Calculated properties

crystal; symmetry; expt.; method; result
ordered Sb₂Se₁.₅Te₁.₅; C2; -; PBEsol; "unit-cell edge length a 10.59 Å; lattice parameter b 7.774 Å; unit-cell parameter c 7.342 Å; density 6.298 g cm⁻³; nearest-neighbor distance averaged over all atoms 2.740 Å; β angle of the conventional unit cell 105.0 degrees"
Ba2ZnReO6; Fm-3m; a = 8.115 Å (295 K, powder X-ray diffraction); PBE; "unit-cell edge length a 8.186 Å; density 7.535 g cm⁻³; nearest-neighbor distance averaged over all atoms 2.158 Å"